Crystal; Space group; Functional; Mean atomic volume [Å³/atom]; expt.
BeAgNaSiS4; I-4; PBE0; 20; -
SnLi2TeO6; Pnn2; r²SCAN+rVV10; 11; volume 10.89 Å³/atom (diffraction)
Au2Hf3Zr4N6; R-3m; DFT (r2SCAN); 13; -
TaMoN; P4/nmm; revTPSS; 12; volume 12.34 Å³/atom (diffraction)